First-principles data

1. rutile-type ZrO2: r2SCAN+rVV10 shear modulus of elasticity 99 GPa, Young's modulus 257 GPa [experiment: ZrO2 (baddeleyite, P21/c): shear modulus 97 GPa; ZrO2 (phase not stated): Young's modulus 200 GPa (structural ceramic)]
2. Na2Pb2(SO4)3 (I2_13, cubic), pH: 7: a Pourbaix diagram (r2SCAN, with tabulated energies of ions and oxides) Pourbaix decomposition energy at pH 7 and 1.23 V 0.11 eV per atom, mole fraction of constituent elements other than O and H leached or evolved as gas at 1.23 V, pH 7 71 %, V(O-containing solid products)/V(parent) at pH 7, E = 1.23 V 0.3